GGA-PBEsol predicts that Si₂GeC (space group Cm, monoclinic) (-1% uniaxial strain along [010]) has a maximum first-shell C–neighbour separation r_max of 2.019 Å and a ⟨ε⊥⟩ of 0.316 %.
RPBE gives Sb₂AlAs₃ (space group P3m1, trigonal) (remark: doubtful: it relaxed to a cell whose proportions differ from the given one's by over 8%) a conduction-band effective mass of 0.16 m_e.
GGA-PBEsol predicts that rock salt tin arsenide (space group Fm3̄m, cubic) (at 4 GPa) has a lattice parameter along the a axis of 5.624 Å, a calculated density of 7.232 g/cm^3, a mean nearest-neighbor separation of 2.812 Å, a shortest Sn–neighbor distance in the first coordination shell of 2.812 Å, a maximum first-shell Sn–neighbour separation r_max of 2.812 Å and a ΔV/V0 of -4.751 %. In the lab, SnAs (rock-salt, Fm-3m) at ambient pressure shows a = 5.68 Å.
r²SCAN gives tungsten disulfide (WS₂) (space group P6₃/mmc, hexagonal) (+3.6% biaxial strain in the (0001) plane, other dimensions held) a calculated band gap Eg of 0.62 eV. In experiments on unstrained WS2 (P63/mmc), the band gap is 1.35 eV (indirect).
GGA-PBE predicts that Sc6AlN7 (space group C2/m) has a cell volume per atom of 11.1 Å³ per atom.
PBE+D3(BJ) gives gallium phosphide (GaP) a calculated smallest direct gap of 1.737 eV. As measured, GaP (F-43m) has a smallest direct gap of 2.9 eV.
PET-OMat-S (machine-learned potential) gives FeVO₃ (space group R3, rhombohedral) a G_VRH of 67.51 GPa, an E_Hill of 180.2 GPa, an elastic modulus C11 of 284.2 GPa, an elastic modulus C12 of 153.7 GPa, an elastic modulus C13 of 127.9 GPa and an elastic modulus C33 of 252.9 GPa.
GGA-PBE predicts that CuEu (space group Pm3̄m, cubic) has a calculated band gap Eg of 0.00 eV.
GGA-PBEsol predicts that MnTiSr₂O₆ (space group P4/mmm, tetragonal) (remark: not the ground state) has a lattice parameter along the a axis of 3.852 Å, a c-axis length of 7.641 Å, a calculated density of 5.478 g/cm^3 and a mean nearest-neighbor separation of 2.058 Å.
GGA-PBEsol gives a two-dimensional crystal of BiSb₅Se₃Te₆ (-0.75% uniaxial strain along a shortest lattice vector) a strain energy per atom of 0.352 meV atom⁻¹ and an in-plane uniaxial stress (+ tensile, − compressive) of -0.489 N/m.
DFT-LDA gives aluminum selenide (Al₂Se₃) (space group R3̄c, rhombohedral) a cell volume per atom of 20.0 Å³ per atom. In the lab, Al2Se3 (Cc) shows a volume of 24.63 Å³/atom (diffraction).
PET-OMAD-S (machine-learned potential) gives TiHf₃O₈ (space group Amm2, orthorhombic) a cell volume per atom of 10.6 Å³ per atom.
r²SCAN gives V₅AgO₈ (space group Pmna, orthorhombic) a net spin moment of 0.71 Bohr magnetons per atom.
r²SCAN gives TaInSr₂O₆ (space group I4/m, tetragonal) a calculated density of 6.973 g/cm^3, a mean nearest-neighbor separation of 2.126 Å, a lattice parameter along the a axis of 5.717 Å, a c-axis length of 8.264 Å and a minimum distance from In to any other atom of 2.145 Å. As measured, it has a = 5.778, c = 8.193 Å (diffraction).
PET-OMat-S (machine-learned potential) gives SnTiBa₂O₆ (space group P4/mmm, tetragonal) (-1.5% biaxial strain in the (001) plane) a cell volume per atom of 13.6 Å³ per atom.
GGA-PBEsol predicts that Zr₂HfGeO₈ (space group Pmm2, orthorhombic) has a calculated smallest direct gap of 1.118 eV.
mBJ gives In₂Sc₂GaN₅ (space group R3m, rhombohedral) (remark: doubtful) an orientationally averaged effective hole mass (harmonic average) of 0.550 m_e.
MACE-MPA-0 (machine-learned potential) gives Zn4SeTe3 (space group P-4m2) a K0 of 48 GPa.
MACE-MPA-0 (machine-learned potential) predicts that Mn2Fe2PdNi3 (space group Pmmm) (-0.75% uniaxial strain along [010]) has a cell volume per atom of 12.3 Å³ per atom.
r²SCAN predicts that CsCl-type RuSc has a density of states N(E) averaged over approximately EF ± 0.2 eV of 0.856 states/eV per atom and a mean carrier speed at the Fermi energy of 5.498 10⁵ m/s.
TPSS predicts that CrMoSi₂ (space group P2₁, monoclinic) (-1.6% biaxial strain in the (100) plane) has a density of states N(E) averaged over approximately EF ± 0.2 eV of 0.851 states/eV per atom.
GGA-PBEsol gives CeNi5 (space group P6/mmm) (at 12 GPa, started as Cccm) a lattice parameter along the a axis of 4.709 Å, a c-axis length of 3.864 Å, a calculated density of 9.702 g/cm^3, a mean nearest-neighbor separation of 2.418 Å and a minimum distance from Ni to any other atom of 2.354 Å. Experiment gives CeNi5 (CaCu5 type, P6/mmm) at ambient pressure a density of 8.75 g/cm³ (X-ray density from lattice constants). Experiment gives CeNi5 (Zn5Ca type, P6/mmm) at ambient pressure a = 4.87, c = 4 Å.
PET-MAD-S 1.6 (machine-learned potential) predicts that Sn₂SeTe₃ (space group P3m1, trigonal) (remark: doubtful: it includes the strain energy of another functional's geometry) has a formation energy from the elements of -0.01 eV per atom.
SevenNet-0 (machine-learned potential) predicts that InNi₂Sb (space group Pmn2₁, orthorhombic) (+3.6% shear strain between [001] and [010]) has a strain energy per atom of 1.470 meV atom⁻¹ and a σ_shear of 0.809 GPa.
GLLB-SC predicts that Zr₂HfO₆ (space group P3̄m1, trigonal) (at 8 GPa) (remark: doubtful) has a conduction-band effective mass of 1.12 m_e.
r²SCAN gives AlScIn₄As₅N (space group P3m1, trigonal) (remark: doubtful: the gap is so narrow that the bands may be crossed or inverted) a calculated smallest direct gap of 0.029 eV.
AM05 predicts that full-Heusler Pd₂LiGe has a K0 of 141 GPa.
GGA-PBE predicts that OsFeNi6 (space group C2/m) (+3% biaxial strain in the (001) plane) has a net spin moment of 0.61 Bohr magnetons per atom.
PBE+U predicts that Pd₂Rh₄Gd₂Tm₃ (space group Pbam, orthorhombic) has a cell volume per atom of 20.3 Å³ per atom.
SevenNet-l3i5+D3(BJ) (machine-learned potential) gives W2S3Te (space group P3m1) (-2.4% uniaxial strain along [1-100]) a cell volume per atom of 18.9 Å³ per atom.
GGA-PBEsol predicts that YIn₂ScN₄ (space group P3m1, trigonal) has an elastic modulus C13 of 106.7 GPa, an elastic modulus C33 of 104.7 GPa, an elastic modulus C44 of 52.33 GPa, a Voigt-Reuss-Hill Poisson ratio ν_VRH of 0.357, a longitudinal wave velocity of the polycrystalline aggregate of 5.466 km s⁻¹ and a transverse sound velocity vt of the polycrystalline aggregate of 2.579 km s⁻¹.
PET-OMat-S (machine-learned potential) predicts that LiPt₇ (space group Fm3̄m, cubic) has a cell volume per atom of 15.1 Å³ per atom. In experiments on it, the volume is 14.41 Å³/atom (diffraction).